First-principles data

## cubic AuCoCu2 (space group F-43m)
DFT (PBE) results
density: 11.81 g/cm³
mean distance to the nearest neighbour: 2.595 Å
lattice constant a: 5.994 Å
mean distance from the Co site to its 8 nearest neighbours: 2.595 Å

## monoclinic ordered YScAl0.5In0.5N3 (space group P2/m), -3% biaxial strain parallel to (001)
r2SCAN meta-GGA results
energy relative to the unstrained cell: 33.49 meV/atom
mean in-plane stress, positive in tension: -14.91 GPa

## Se6Sn2Ti, 2D form, uniaxial strain εxx = -1.5%, x ∥ shortest lattice vector
PET-OMat-S+D3(BJ) (machine-learned potential) results
energy relative to the unstrained cell: 1.562 meV/atom
uniaxial stress, positive in tension: -0.839 N/m

## orthorhombic ordered In0.5Ga0.25Al0.25Sb (space group Fmm2), +1.5% biaxial strain parallel to (001)
MACE-MPA-0+D3(BJ) (machine-learned potential) results
volume: 31.9 Å³ per atom

## orthorhombic K2NbO6Sb (space group Pmm2)
DFT (PBEsol) results
density: 5.111 g/cm³
mean distance to the nearest neighbour: 2.126 Å
lattice constant a: 3.979 Å
lattice constant b: 7.929 Å
lattice constant c: 4.004 Å
mean distance from the Sb site to its 6 nearest neighbours: 1.992 Å

## rhombohedral N8Nb3Ti4Zr (space group R3m), +3% [0001] uniaxial strain
DFT-LDA results
calculated band gap: 0.00 eV

## simple cubic bismuth
DFT-LDA results
bulk modulus: 58 GPa
experiment: Bi (I, R-3m): bulk modulus 31.5 GPa

## InGa2Sb3 (space group P63mc)
DFT (PBEsol) results
energy of formation: -0.07 eV per atom

## VW (space group Cmmm)
r2SCAN meta-GGA results
remark: without LO-TO splitting
top optical phonon: 276 cm⁻¹

## hexagonal BaO9Si3Ti (space group P-6c2), -1% biaxial strain parallel to (10-10)
PET-OMat-S (machine-learned potential) results
volume: 13.7 Å³ per atom
experiment: unstrained BaO9Si3Ti (P-6c2): volume 13.31 Å³/atom (diffraction)

## trigonal MoN2Nb (space group P-3m1)
MACE-MPA-0 (machine-learned potential) results
remark: without LO-TO splitting
top optical phonon: 575 cm⁻¹

## YMnCo (space group Imma), -1% biaxial strain in the (001) plane
DFT (PBEsol) results
net moment: 0.80 μB per atom

## tetragonal Al6CuPt2 (space group I4/mmm), +0.75% biaxial strain parallel to (001)
DFT (PBE) results
lowest optical phonon at the zone centre (negative if imaginary): 83.43 cm⁻¹

## InGa3Sb4 (space group P3m1)
DFT (PBE) results
remark: without LO-TO splitting
top optical phonon: 230 cm⁻¹

## cubic KNbO3 (potassium niobate) (space group Pm-3m), in the unit cell of RbNbO3
HSE06 hybrid DFT results
calculated band gap: 2.58 eV

## Th2BiPTe2 (space group P-4m2)
SevenNet-0 (machine-learned potential) results
lowest optical phonon at the zone centre (negative if imaginary): 30.34 cm⁻¹

## monoclinic PdPtSe2Te2 (space group P2/m)
PET-OMat-S (machine-learned potential) results
remark: without LO-TO splitting
top optical phonon: 199 cm⁻¹

## monoclinic HfS2Se2Sn (space group Pm)
PBE+D3(BJ) results
energy of formation: -0.92 eV per atom

## B3 beryllium sulfide
DFT (PBE) results
shear modulus (Hill average): 66.57 GPa
Young's modulus (Hill average): 161.3 GPa
elastic constant C11: 157.7 GPa
elastic constant C12: 60.91 GPa
elastic constant C44: 82.44 GPa

## trigonal PtSTe (space group P3m1), 1 GPa
r2SCAN+D3(BJ) results
change in volume: -1.827 %

## cubic FeAl (iron monoaluminide) (space group Pm-3m), +1% biaxial strain parallel to (001)
DFT (PBE) results
net moment: 0.37 μB per atom

## Pt2Ni2SiGe3 (space group Pm)
DFT (PBEsol) results
volume: 14.3 Å³ per atom

## monoclinic Ni4Pt (space group C2/m), collinear AFM, moments changing sign from one (010) plane to the next
DFT (PBEsol) results
density: 12.55 g/cm³
mean distance to the nearest neighbour: 2.449 Å

## monoclinic Ni2RuSi8Ti (space group P2/m), 6 GPa
DFT (PBEsol) results
density of states within about 0.4 eV of the Fermi level: 0.297 states/eV per atom

## cubic YF3 (yttrium fluoride) (space group Fm-3m), in the unit cell of BiF3
DFT-LDA results
mean electron mass: 0.88 electron masses

## Ta3Al3C5 (space group P63/mmc)
r2SCAN meta-GGA results
density of states within about 0.4 eV of the Fermi level: 0.243 states/eV per atom

## orthorhombic NiSi4Ti (space group Amm2)
DFT (PBEsol) results
remark: doubtful: the average over energy may be far from the value at the Fermi level itself, and can even change the other way
density of states within about 0.2 eV of the Fermi level: 0.556 states/eV per atom

## Nb (niobium)
r2SCAN meta-GGA results
density of states within about 0.2 eV of the Fermi level: 1.389 states/eV per atom
mean Fermi velocity: 6.081 10⁵ m/s

## BaAl2TiO6 (space group R32)
MACE-MPA-0+D3(BJ) (machine-learned potential) results
volume: 10.9 Å³ per atom

## rhombohedral CdPbSeTe (space group R3m), 8 GPa
DFT (PBEsol) results
calculated band gap: 0.00 eV

## orthorhombic ordered TiTaSi1.5Ge0.5 (space group Pmm2), +1.2% biaxial strain parallel to (001)
MACE-MPA-0 (machine-learned potential) results
volume: 16.0 Å³ per atom

## rhombohedral ordered GaP0.25As0.5Sb0.25 (space group R3m)
DFT-LDA results
volume: 22.9 Å³ per atom